First-principles data

Calculations on Bi2TiMoO8 (C2) with WC yield a theoretical minimum direct band gap of 1.907 eV.
Calculations on Zn<sub>5</sub>CdO<sub>6</sub> (P3m1) with DFT-PBEsol (remark: doubtful: the gap is so narrow that the bands may be crossed or inverted) yield a theoretical minimum direct band gap of 0.136 eV.
With HSE06@PBE, we obtain for Ge<sub>3</sub>SiO<sub>8</sub> (P2/m) a theoretical minimum direct band gap of 4.118 eV.
With PBE0, we obtain for Sn<sub>3</sub>HfO<sub>8</sub> (Pm) (lattice parameters set to HfTi<sub>3</sub>O<sub>8</sub> values) a theoretical minimum direct band gap of 4.762 eV.
In experiments on unstrained Ga2O3 (corundum, R-3c), the smallest direct gap is 5.32 eV. With PBE+D3(BJ), we obtain for α-gallium oxide (R-3c) (uniaxial [11-20] strain of -1.2%) a theoretical minimum direct band gap of 3.000 eV.
With DFT-PBE, we obtain for Pb2HfTiO6 (P4mm) (+0.75% biaxial strain in the (100) plane) a theoretical minimum direct band gap of 2.861 eV.
In the lab, K3Sb (cubic, Fm-3m) shows a band gap of 1.4 eV (p-type photocathode). With HSEsol, we obtain for cubic potassium antimonide (1 GPa) a theoretical minimum direct band gap of 1.748 eV.
Calculations on YInN2 (P3m1) with DFT (LDA) yield a theoretical minimum direct band gap of 0.780 eV.
Calculations on PbTiO<sub>3</sub> (lead titanate) (Amm2) with DFT-HSE06 yield a theoretical minimum direct band gap of 3.470 eV.
With DFT-PBEsol, we obtain for HfTiO<sub>4</sub> (hafnium titanate) (R-3m) a theoretical minimum direct band gap of 1.822 eV.
With AM05, we obtain for H<sub>4</sub>CoO<sub>2</sub>BrCl (Cm) (↑↓↑↓ spin stacking of (010) planes) a theoretical minimum direct band gap of 0.223 eV.
With WC, we obtain for ScInN2 (R-3m) (-0.75% biaxial strain in the (0001) plane) a theoretical minimum direct band gap of 2.631 eV.
With PBEsol+D3, we obtain for Al<sub>2</sub>GaP<sub>3</sub> (P3m1) a theoretical minimum direct band gap of 2.206 eV.
With HSE06@PBE, we obtain for K2Ge2Si2O7 (P-3m1) a theoretical minimum direct band gap of 4.846 eV.
With HSE06@PBE, we obtain for Be<sub>3</sub>HgS<sub>2</sub>Se<sub>2</sub> (Pmm2) (-1% biaxial strain parallel to (010)) a theoretical minimum direct band gap of 2.378 eV.
With rVV10+U, we obtain for Zn<sub>2</sub>Cd<sub>2</sub>MgS<sub>5</sub> (R3m) (6 GPa) a theoretical minimum direct band gap of 1.661 eV.
Calculations on Al<sub>2</sub>GaBN<sub>4</sub> (Cm) with DFT-r2SCAN yield a theoretical minimum direct band gap of 3.924 eV.
Calculations on CdSnO2 (P4mm) with vdW-DF-cx (remark: doubtful: it relaxed to a cell whose proportions differ from the given one's by over 8%) yield a theoretical minimum direct band gap of 1.202 eV.
With r2SCAN+D3(BJ), we obtain for GeSiN<sub>2</sub> (R3m) (+2% biaxial strain parallel to (0001)) a theoretical minimum direct band gap of 2.464 eV.
With HSE06@PBE, we obtain for Zn<sub>2</sub>CaAs<sub>2</sub> (P-3m1) a theoretical minimum direct band gap of 1.192 eV.
With PBE+D3, we obtain for SnGeF<sub>8</sub> (C2/m) a theoretical minimum direct band gap of 3.206 eV.
When unstrained SiO2 (P42/mnm) is measured, the optical gap is 8.75 eV (single crystal, 290 K, optical absorption threshold). Calculations on orthorhombic tridymite (silica) (C222<sub>1</sub>) (uniaxial [001] strain of +1%) with HSE06@PBE yield a theoretical minimum direct band gap of 7.341 eV.
With HSE06@PBE, we obtain for HfSnO4 (Cmmm) (at 8 GPa) a theoretical minimum direct band gap of 4.487 eV.
With DFT (LDA), we obtain for MoTiNa<sub>2</sub>O<sub>6</sub> (R3) a theoretical minimum direct band gap of 1.793 eV.